{"compound": "Co3Pd2", "space_group": "#194", "system": "point defect In_Pd, 25% In doping", "method": "AM05", "density of states within about 0.4 eV of the Fermi level [states/eV per atom]": 1.048, "spin polarisation near the Fermi level [%]": -65.09, "net spin moment of the cell [μB]": 11.19, "largest spin moment on one atom [μB]": 1.903}
{"compound": "ordered Ge0.8Si0.2 (1 0 1) surface", "space_group": "#141", "system": "11.8-Å-thick slab passivated with hydrogen", "method": "HISS", "computed smallest direct gap [eV]": 1.808, "measured": "Ge0.8Si0.2 (hexagonal (lonsdaleite, 2H) random alloy, P63/mmc): band gap = 0.57 eV (nanostructure, 4 K, photoluminescence)"}
{"compound": "Pt3In2", "space_group": "#194", "system": "point defect Rh_Pt, 1 out of 24", "method": "v2-sregTM", "density of states within about 0.4 eV of the Fermi level [states/eV per atom]": 0.289}
{"compound": "FrAg2CuSe2", "space_group": "#12", "system": "point defect Ag_Cu×, 24-atom cell, chemical potentials of the pure elements", "method": "HSE06", "remark": "doubtful: it includes the strain energy of another functional's geometry", "formation energy [eV]": 0.25}
{"compound": "ordered ZrSe1.5Te0.5", "space_group": "#8", "system": "two-dimensional (2D) nanosheet, layer count 1", "method": "HSE03", "computed band gap [eV]": 0.36}
{"compound": "ScZr4N4", "space_group": "#87", "system": "point defect Y_Sc, 1 out of 4", "method": "r2SCAN", "density of states within about 0.4 eV of the Fermi level [states/eV per atom]": 0.349}
{"compound": "MgPtGa3 (1 0 0) surface", "space_group": "#107", "system": "thickness t = 7.6 Å", "method": "r2SCAN", "remark": "doubtful", "density of states within about 0.2 eV of the Fermi level [states/eV per atom]": 0.323}
{"compound": "W2IrCo", "space_group": "P4/mmm", "system": "neutral Ir-on-Co antisite, 32-atom cell", "method": "r2SCAN", "mean outward shift of the defect site's first shell of neighbours [Å]": 0.030, "largest shift of a host atom [Å]": 0.030}
{"compound": "Na2ThAs2", "space_group": "#164", "system": "point defect V_Th×, 45-atom cell, chemical potentials of the pure elements", "method": "r2SCAN+D4", "formation energy [eV]": 8.18}
{"compound": "HfZr3S4Se4", "space_group": "P3m1", "method": "r2SCAN+D3(BJ)", "lattice constant a [Å]": 7.438, "lattice constant c [Å]": 6.020}
{"compound": "Ta3WMo8", "space_group": "#71", "method": "PET-OMat-S (machine-learned potential)", "lowest optical phonon at the zone centre (negative if imaginary) [cm⁻¹]": 126.2}
{"compound": "Ti2RhCuAl8", "space_group": "#123", "system": "point defect Hg_Al (next to 5 Al, 2 Rh and 2 Ti), 1 out of 16", "method": "HSE06", "substitution energy [eV]": 0.58}
{"compound": "Ru2CoNi2Al5 (1 1 0) surface", "space_group": "#123", "system": "thickness t = 4.2 Å", "method": "PBEsol+SOC", "remark": "doubtful", "magnetic moment [μB per atom]": 0.05}
{"compound": "LaP2", "space_group": "#9", "system": "point defect Ba_La (site 3 of 4), 1 out of 8", "method": "vdW-DF2", "computed widest gap near the Fermi level [eV]": 0.600, "computed gap between filled and empty levels [eV]": 0.000}
{"compound": "Pd3AuCu2Sn8", "space_group": "#6", "method": "r2SCAN", "density [g/cm³]": 8.904, "mean distance to the nearest neighbour [Å]": 2.671, "lattice constant c [Å]": 9.454, "β of the conventional cell [°]": 105.2, "mean distance from Pd to its 8 nearest neighbours [Å]": 2.759, "mean distance from Au to its 8 nearest neighbours [Å]": 2.828}
{"compound": "HfZr2Rh2NiAl3 (0 1 0) surface", "space_group": "#38", "system": "thickness t = 12.1 Å", "method": "HSE06", "work function [eV]": 3.75}
{"compound": "Zr2CrN3", "space_group": "Immm", "system": "(010) surface, 9.0 Å film", "method": "HSE06", "magnetic moment [μB per atom]": 0.41}
{"compound": "BaMgAg", "system": "slab cut parallel to the (001) plane, ~9 Å thick, indexed on the ordered crystal's axes, outermost Ba replaced by Eu", "method": "HSE06", "computed band gap [eV]": 0.00}
{"compound": "ordered Y3RhAl0.5In2.5Ge2", "space_group": "#38", "method": "PET-OMAD-S (machine-learned potential)", "volume [Å³ per atom]": 21.0}
{"compound": "HfSi2", "space_group": "P21/m", "method": "rSCAN", "density of states within about 0.4 eV of the Fermi level [states/eV per atom]": 0.271}
{"compound": "TaSiC2 (0 1 0) surface", "space_group": "#8", "system": "thickness t = 6.5 Å", "method": "HSEsol", "remark": "doubtful", "electron affinity [eV]": 3.81}
{"compound": "CaZnSbH (11-20) surface", "space_group": "#166", "system": "thickness t = 10.8 Å", "method": "HISS+SOC", "remark": "doubtful: it includes the strain energy of another functional's geometry", "surface energy [J/m²]": 0.53}
{"compound": "ordered Sn0.0625Ge0.5625Si0.375", "space_group": "#160", "system": "point defect Sn_Si× (site 5 of 6), 48-atom cell, chemical potentials of the pure elements", "method": "optB86b-vdW", "remark": "doubtful: it includes the strain energy of another functional's geometry", "formation energy [eV]": 0.29}
{"compound": "PbSnTe2 (11-20) surface", "space_group": "#166", "system": "thickness t = 4.5 Å", "method": "SCAN", "ionization energy [eV]": 4.75}
{"compound": "Fe2Ni3Cu (1 0 1) surface", "space_group": "#123", "system": "thickness t = 12.1 Å", "method": "HSE06", "remark": "doubtful: it includes the strain energy of another functional's geometry", "surface energy [J/m²]": 1.84}
{"compound": "Pb6Se5Te", "space_group": "#164", "system": "point defect Bi_Pb (site 1 of 3), 1 out of 18", "method": "PET-OMAD-S (machine-learned potential)", "substitution energy [eV]": 0.54}
{"compound": "Cs2NH5 (0 1 0) surface", "space_group": "#8", "system": "thickness t = 4.4 Å", "method": "BLYP+D3(BJ)", "ionization energy [eV]": 2.69}
{"compound": "Ga6AlAs5Sb2", "space_group": "#119", "system": "point defect As_Sb×, 28-atom cell, chemical potentials of the pure elements", "method": "r2SCAN", "formation energy [eV]": -0.70}
{"compound": "ordered CdSiP0.5As1.5", "space_group": "#5", "system": "point defect Ag_Cd, 1 out of 8", "method": "r2SCAN", "computed widest gap near the Fermi level [eV]": 1.299, "computed gap between filled and empty levels [eV]": 0.000}
{"compound": "MgZnGeSiO6", "space_group": "Cc", "method": "revTPSS", "remark": "doubtful", "hole mass (harmonic mean over directions) [m_e]": 3.611}
{"compound": "Hf3ZrFe4", "space_group": "P4/mmm", "system": "(110) surface, 4.4 Å film", "method": "HSE06", "computed band gap [eV]": 0.00}
{"compound": "Hf2AgCu", "space_group": "#99", "method": "r2SCAN", "volume [Å³ per atom]": 18.0}